{"compound": "AlB2-type vanadium diboride", "space_group": "P6/mmm", "method": "DFT (r2SCAN)", "compression modulus [GPa]": 296, "experimental value": "bulk modulus 262 GPa (high-pressure X-ray diffraction)"}
{"compound": "rhombohedral Li₁₂MnO₇", "space_group": "R3̄m", "method": "r2SCAN+U", "compression modulus [GPa]": 95}
{"compound": "Ba2Hg6ScCr3Os4O24", "space_group": "R-3", "method": "r2SCAN+rVV10", "compression modulus [GPa]": 196}
{"compound": "hexagonal GdFe₃Be₂", "space_group": "P6/mmm", "method": "DFT (r2SCAN)", "compression modulus [GPa]": 109}
{"compound": "Hf3Mn2RuO", "space_group": "F-43m", "method": "DFT (r2SCAN)", "compression modulus [GPa]": 156}
{"compound": "rhombohedral Ca₄V₃O₇", "space_group": "R3̄", "method": "r2SCAN+U", "compression modulus [GPa]": 142}
{"compound": "Co2BeGe", "space_group": "P-6m2", "method": "DFT (r2SCAN)", "compression modulus [GPa]": 163}
{"compound": "trigonal Bi₂Mg₈Te₅", "space_group": "P3m1", "method": "r2SCAN+rVV10", "compression modulus [GPa]": 37}
{"compound": "orthorhombic lead(II) titanate", "space_group": "Pbcm", "method": "DFT (r2SCAN)", "compression modulus [GPa]": 37, "experimental value": "PbTiO3 (P4mm): bulk modulus 81.56 GPa"}
{"compound": "orthorhombic Sc₃SiS₂", "space_group": "Immm", "method": "DFT (r2SCAN)", "compression modulus [GPa]": 94}
{"compound": "orthorhombic BiCu₃O₆", "space_group": "Cmmm", "method": "DFT (r2SCAN)", "compression modulus [GPa]": 164}
{"compound": "hexagonal Ba₂MgIrO₆", "space_group": "P6₃mc", "method": "DFT (r2SCAN)", "compression modulus [GPa]": 101}
{"compound": "TaMn4Al4Si6", "space_group": "I4/mmm", "method": "DFT (r2SCAN)", "compression modulus [GPa]": 186}
{"compound": "monoclinic Sr₂Bi₃RuO₁₂", "space_group": "C2", "method": "DFT (r2SCAN)", "compression modulus [GPa]": 86}
{"compound": "orthorhombic Fe₃VO₆", "space_group": "Ibca", "method": "r2SCAN+U", "compression modulus [GPa]": 203}
{"compound": "cubic ScTi₃Pd₁₂", "space_group": "Im3̄m", "method": "DFT (r2SCAN)", "compression modulus [GPa]": 189}